{"compound": "B2 AlCo", "method": "DFT-LDA", "electronic DOS in a window of about ±0.2 eV centered on the Fermi energy [states/eV per atom]": 0.399, "average Fermi velocity [10⁵ m/s]": 3.389, "GH [GPa]": 126.5, "VRH Young's modulus [GPa]": 315.4, "elastic constant C11 [GPa]": 324.4, "elastic constant C12 [GPa]": 149.5, "expt.": "Young's modulus = 294 GPa (B2)"}
{"compound": "cubic Mo2TaW", "space_group": "F-43m, #216", "method": "DFT (PBE)", "electronic DOS in a window of about ±0.2 eV centered on the Fermi energy [states/eV per atom]": 0.438, "average Fermi velocity [10⁵ m/s]": 7.244}
{"compound": "kotulskite (PdTe)", "method": "DFT (PBEsol)", "electronic DOS in a window of about ±0.2 eV centered on the Fermi energy [states/eV per atom]": 0.488, "average Fermi velocity [10⁵ m/s]": 6.029, "direction-averaged Drude plasma frequency [eV]": 5.969, "intraband plasma energy for polarisation parallel to the basal plane [eV]": 5.438, "Drude plasma energy ħω_p along the c axis [eV]": 6.909, "⟨ρλ⟩ (orientational average) [10⁻¹⁶ Ω m²]": 9.357}
{"compound": "cubic Ga2Zn", "space_group": "Fm-3m, #225", "method": "WC", "electronic DOS in a window of about ±0.2 eV centered on the Fermi energy [states/eV per atom]": 0.333}
{"compound": "hexagonal CuLi2P", "space_group": "P6_3/mmc, #194", "method": "DFT-LDA", "electronic DOS in a window of about ±0.2 eV centered on the Fermi energy [states/eV per atom]": 0.090}
{"compound": "rock-salt SSc", "space_group": "Fm-3m, #225", "system": "under uniaxial strain of +1.6% in the [001] direction", "method": "DFT (PBEsol)", "electronic DOS in a window of about ±0.2 eV centered on the Fermi energy [states/eV per atom]": 0.515, "average Fermi velocity [10⁵ m/s]": 7.343, "direction-averaged Drude plasma frequency [eV]": 6.756, "intraband plasma energy for polarisation parallel to the basal plane [eV]": 6.814, "Drude plasma energy ħω_p along the c axis [eV]": 6.638, "⟨ρλ⟩ (orientational average) [10⁻¹⁶ Ω m²]": 8.445}
{"compound": "tetragonal H2Hf", "system": "ε_biax = +1.6% in the (001) plane", "method": "r2SCAN meta-GGA", "electronic DOS in a window of about ±0.2 eV centered on the Fermi energy [states/eV per atom]": 0.147, "direction-averaged Drude plasma frequency [eV]": 4.106, "intraband plasma energy for polarisation parallel to the basal plane [eV]": 4.104, "Drude plasma energy ħω_p along the c axis [eV]": 4.108, "⟨ρλ⟩ (orientational average) [10⁻¹⁶ Ω m²]": 19.72, "ρλ perpendicular to the c-axis [10⁻¹⁶ Ω m²]": 19.96}
{"compound": "D022 NbPd3", "space_group": "I4/mmm", "method": "DFT (PBEsol)", "electronic DOS in a window of about ±0.2 eV centered on the Fermi energy [states/eV per atom]": 0.464, "average Fermi velocity [10⁵ m/s]": 4.588, "direction-averaged Drude plasma frequency [eV]": 4.451, "intraband plasma energy for polarisation parallel to the basal plane [eV]": 4.782, "Drude plasma energy ħω_p along the c axis [eV]": 3.700, "⟨ρλ⟩ (orientational average) [10⁻¹⁶ Ω m²]": 13.37}
{"compound": "tetragonal HfNbSi2", "space_group": "P4/mmm, #123", "method": "PW91", "electronic DOS in a window of about ±0.2 eV centered on the Fermi energy [states/eV per atom]": 0.614, "average Fermi velocity [10⁵ m/s]": 4.004}
{"compound": "fcc Al", "system": "uniaxial [110] strain of +1%, laterally clamped", "method": "DFT (PBE)", "electronic DOS in a window of about ±0.2 eV centered on the Fermi energy [states/eV per atom]": 0.387, "average Fermi velocity [10⁵ m/s]": 14.93, "direction-averaged Drude plasma frequency [eV]": 12.45, "⟨ρλ⟩ (orientational average) [10⁻¹⁶ Ω m²]": 5.005, "expt.": "unstrained Al (Fm-3m): plasma energy = 14.76 eV (Drude fit to measurements, epsilon infinity taken as 1), product of resistivity and mean free path = 7.6 10⁻¹⁶ Ω m² (single crystal, by Fuchs' model, residual resistivity against thickness)"}
{"compound": "rhombohedral GeP3", "space_group": "R-3m, #166", "method": "DFT (PBEsol)", "electronic DOS in a window of about ±0.2 eV centered on the Fermi energy [states/eV per atom]": 0.217}
{"compound": "ScAu2Mg", "space_group": "Fm-3m", "method": "DFT (PBEsol)", "electronic DOS in a window of about ±0.2 eV centered on the Fermi energy [states/eV per atom]": 0.508, "average Fermi velocity [10⁵ m/s]": 7.394, "GH [GPa]": 38.32, "VRH Young's modulus [GPa]": 102.8, "elastic constant C11 [GPa]": 137.5, "elastic constant C12 [GPa]": 93.09}
{"compound": "ScAg2In", "space_group": "Fm-3m", "method": "DFT-LDA", "electronic DOS in a window of about ±0.2 eV centered on the Fermi energy [states/eV per atom]": 0.375, "average Fermi velocity [10⁵ m/s]": 6.308}
{"compound": "hexagonal NTa", "space_group": "P6_3/mmc, #194", "method": "DFT (PBE)", "electronic DOS in a window of about ±0.2 eV centered on the Fermi energy [states/eV per atom]": 0.170, "average Fermi velocity [10⁵ m/s]": 4.077}
{"compound": "purple plague (AuAl2)", "space_group": "Fm-3m", "method": "DFT (PBEsol)", "electronic DOS in a window of about ±0.2 eV centered on the Fermi energy [states/eV per atom]": 0.303, "average Fermi velocity [10⁵ m/s]": 10.90, "GH [GPa]": 41.84, "VRH Young's modulus [GPa]": 112.0, "elastic constant C11 [GPa]": 154.8, "elastic constant C12 [GPa]": 95.99}
{"compound": "cubic Pb2Si", "space_group": "Fm-3m, #225", "method": "DFT (PBEsol)", "electronic DOS in a window of about ±0.2 eV centered on the Fermi energy [states/eV per atom]": 0.419, "average Fermi velocity [10⁵ m/s]": 7.955}